First-principles data

Within r²SCAN+rVV10, ClO$_2$V (P4/n) is found to have a computed E$_g$^dir of 1.88 eV.
Within hybrid DFT (HSE06), BaCaGeO$_4$ (Pnma) is found to have a computed E$_g$ of 5.17 eV.
Within DFT (r2SCAN), NaMgAlP2 (P21/c) is found to have a formation energy from the elements of -0.79 eV per atom.
V4Os (P42/mmc) was studied in DFT (r2SCAN), where its mean energy for a set of vacant lattice sites equals 2.99 eV.
Zr2TeO6 (P21/c) was studied in TASK, where its computed E$_g$,dir^TASK − E$_g$,fund^TASK equals 0.02 eV.
Within r²SCAN+rVV10, ZnGaPS (R3m) is found to have a flatness of the Wulff polyhedron of 1.01, a Wulff-shape surface energy Σγ_hkl A$_{hkl}$/ΣA_hkl of 0.87 J/m2 and an equilibrium morphology sphericity of 0.91.
the Si$_2$Ta$_3$Ti (201) surface (Cmmm) was studied in DFT (r2SCAN), where its surface energy equals 2.73 J/m2.
Within DFT (r2SCAN), fergusonite NbO$_4$Y (C2/c) is found to have a rigidity modulus of 63 GPa and a modulus of elasticity of 167 GPa.
Ga$_2$O$_7$Si$_2$ (C2/m) was studied in DFT (r2SCAN), where its high-frequency dielectric constant ε$_∞$ (r2SCAN) equals 3.22.
Hf20InC16Sb8 (P-3m1) was studied in r²SCAN+rVV10, where its net magnetization equals 0.00 Bohr magnetons per atom.
S$_{10}$Ti$_9$ (P6$_3$/mmc) was studied in r²SCAN+rVV10, where its energy per unit area required to peel a layer from the bulk equals 27.5 meV Å⁻² and its exfoliation energy per unit area without the van der Waals term equals 6 meV Å⁻².
Within DFT (r2SCAN), B$_2$MgO$_6$Pt (R-3) is found to have a mean atomic volume of 9.2 Å³ per atom.
As$_4$C$_6$Nb$_8$Yb (P2/m) was studied in DFT (r2SCAN), where its mean atomic volume equals 14.9 Å³ per atom.
Within DFT (r2SCAN), the (001) surface of TaNb38O40 (P1) is found to have a surface energy of 1.97 J/m2.
Within r²SCAN+rVV10, BeCd$_3$Se$_4$ (P-43m) is found to have a density ρ of 5.47 g/cm³, a signed distance to the hull of all other phases (positive above) of 37 meV atom⁻¹ and a crystal binding energy relative to isolated atoms of 3.07 eV per atom.
hexagonal InGaO3 (P63/mmc) was studied in DFT (r2SCAN), where its mean atomic volume equals 11.5 Å³ per atom. In experiments on InGaO3 (P63/mmc), the volume is 11.42 Å³/atom (diffraction).
Within hybrid DFT (HSE06), CoNiZnGa5 (Pmn21) is found to have a computed E$_g$ of 0.00 eV.
LiMnSc3HfTe8 (R3m) was studied in DFT (r2SCAN), where its density ρ equals 5.37 g/cm³, its signed distance to the hull of all other phases (positive above) equals 21 meV atom⁻¹ and its crystal binding energy relative to isolated atoms equals 4.15 eV per atom.
Co$_3$FeGaGeTi$_2$ (P3m1) was studied in DFT (r2SCAN), where its mean atomic volume equals 13.3 Å³ per atom.
Within optB86b-vdW, As$_3$Sr$_2$Y$_2$ (R-3m) is found to have a mean atomic volume of 31.0 Å³ per atom.
Within DFT (r2SCAN), O$_5$SiW (C2/c) is found to have a density ρ of 5.51 g/cm³, a signed distance to the hull of all other phases (positive above) of 62 meV atom⁻¹ and a crystal binding energy relative to isolated atoms of 6.39 eV per atom.
Within r²SCAN+rVV10, Pt$_2$Rh (Cmcm) is found to have a formation energy from the elements of -0.02 eV per atom.
Neutral $\mathrm{v_{Ca}}$ in AgAs$_4$Ca$_2$Cd$_3$ (Pm) was studied in DFT (r2SCAN), where its vacancy-induced change in total magnetic moment equals 0.00 μB.
Within r²SCAN, with faces that a learned potential relaxed and DFT didn't, BaCd$_2$N$_4$W (I-42m) (face: (0 0 1)) is found to have an E$_f$ (5 nm NP, from slabs relaxed by MLIP, not DFT) of -0.306 eV per atom.
Hf$_9$N$_{24}$Ta$_7$ (Pm) was studied in DFT (r2SCAN), where its mean atomic volume equals 10.5 Å³ per atom.
VBO4 (I-4) was studied in DFT (r2SCAN), where its density ρ equals 2.49 g/cm³, its signed distance to the hull of all other phases (positive above) equals 15 meV atom⁻¹ and its crystal binding energy relative to isolated atoms equals 6.19 eV per atom.
zinc monouranate (Cmmm, orthorhombic) was studied in DFT (r2SCAN), where its mean atomic volume equals 12.5 Å³ per atom.
Ga$_6$Sb$_5$Se$_6$ (P2) was studied in r²SCAN+D4, where its formation energy from the elements equals -0.44 eV per atom.
Within r²SCAN+rVV10, Bi$_2$O$_5$Sr$_2$ (Pnma) is found to have a rigidity modulus of 30 GPa and a modulus of elasticity of 76 GPa.
Within DFT (r2SCAN), the La$_3$N$_8$Ta$_3$ (010) surface (Pc) (remark: may be polar) is found to have a surface energy of 2.25 J/m2.
NaNbO$_3$ (P2/c) was studied in DFT (r2SCAN), where its net magnetization equals 0.00 Bohr magnetons per atom.
Within DFT (r2SCAN), a dilute solid solution of copper in C$_{15}$Hf$_{10}$Ta$_6$ (Im-3m) is found to have an enthalpy of solution of Cu of 3.04 eV, an enthalpy of solution of Cu at saturation of 3.04 eV, a lattice volume change per dissolved copper atom of 9.2 Å^3 and an excess of the dissolution enthalpy at saturation over its element-referenced value of 0.00 eV.